Computed values

We ran r2SCAN+U on Mn2AuInTe2O12 in P-1 and found that its crystal density is 6.39 g cm⁻³. When Sr2CrO3 in Immm, no. 71 is calculated with r2SCAN0, the net magnetic moment μ is 0.00 Bohr magnetons per atom. When the (010) surface of Ta3Mo8N18 in Amm2 is calculated with r²SCAN, the E_vac − E_F is 3.78 eV. When the (11-21) facet of WC-type RuB is calculated with r²SCAN (remark: on (11−21), O next to Ru, H to B and Ru), the dissociation barrier of adsorbed H2O (r2SCAN) is 0.50 eV, the r²SCAN transition state energy for dissociative chemisorption of H2O is -0.37 eV and the E_ads(dissociated H2O, adjacent fragments, r2SCAN) is -0.87 eV. When Sc2TiO5 in Cmc21 is calculated with r²SCAN, the theoretical E_gap is 3.72 eV. We ran r²SCAN on BaFe8Sc15S32 in R-3m, no. 166 and found that its mean atomic volume is 21.1 Å³/atom. We ran r²SCAN on Li13CuZr7N14 in P3 and found that its net magnetic moment μ is 0.00 Bohr magnetons per atom. When the (010) surface of BaY2Pd3 in Cmcm is calculated with RPBE, the DFT (RPBE) adsorption energy for O* is -0.79 eV. When ScNbN2 in R-3m, no. 166 is calculated with GGA-PBEsol, the K_0 is 275 GPa. When interstitial O in Ti5AlSb3 in Cmcm is calculated with r²SCAN, the interstitial oxygen binding energy is 3.62 eV, the ΔV on adding one O atom is 10.4 Å³ and the change in total magnetic moment of the cell on adding one O atom is 0.00 μB. We ran HSE on Ag8GeS6 in Pna21, no. 33 and found that its theoretical direct band gap is 1.53 eV, its theoretical band gap in the presence of spin-orbit coupling is 1.51 eV, its crystal density is 6.05 g cm⁻³ and its ΔE vs. competing phases is -17 meV atom⁻¹. Experimentally, it has a band gap of 1.39 eV (single crystal, photocurrent quantum yield spectra) and a density of 6.3 g/cm³ (theoretical density from lattice parameters). When NbPdSi in Pnma, no. 62 is calculated with r2SCAN+rVV10, the enthalpy of formation is -0.73 eV/atom. When Ni4Ga2Ge5 in R-3m, no. 166 is calculated with GGA-PBEsol, the K_0 is 127 GPa. We ran r2SCAN+rVV10 on the (0001) facet of SnSbSe2S2 in P-3m1, no. 164 and found that its γ_surf is 0.14 J m⁻². When Mn3TiN4 in I4/mmm, no. 139 is calculated with r²SCAN, the crystal density is 5.93 g cm⁻³, the ΔE vs. competing phases is 19 meV atom⁻¹, the crystal binding energy relative to isolated atoms is 5.10 eV/atom and the density of states at the Fermi energy is 0.31 per eV per atom. We ran DFT-LDA on NbGe2 in Pnma and found that its net magnetic moment μ is 0.00 Bohr magnetons per atom. We ran r²SCAN on CaHfO3 in Cmcm, no. 63 and found that its net magnetic moment μ is 0.00 Bohr magnetons per atom. When CsNi2B2 in Pmm2, no. 25 is calculated with r²SCAN, the enthalpy of formation is 0.08 eV/atom. When KSr2CuO3 in Pmma, no. 51 is calculated with r²SCAN, the enthalpy of formation is -2.14 eV/atom. When NaAgGeF6 in Pnn2 is calculated with HSE, the enthalpy of formation is -2.40 eV/atom. When La10Si8O3 in P6/mmm, no. 191 is calculated with r²SCAN, the mean atomic volume is 23.3 Å³/atom. Experiment gives it a volume of 23.25 Å³/atom (298 K, diffraction). We ran PBE0 on Li2CaLuMgAlN4 in P21/c, no. 14 and found that its enthalpy of formation is -1.10 eV/atom. We ran r²SCAN on KRh2GeO6 in P21/m, no. 11 and found that its enthalpy of formation is -1.38 eV/atom. We ran r²SCAN on AgSc2Te4 in R-3m, no. 166 and found that its crystal density is 5.77 g cm⁻³, its ΔE vs. competing phases is 91 meV atom⁻¹, its crystal binding energy relative to isolated atoms is 3.81 eV/atom and its density of states at the Fermi energy is 0.40 per eV per atom.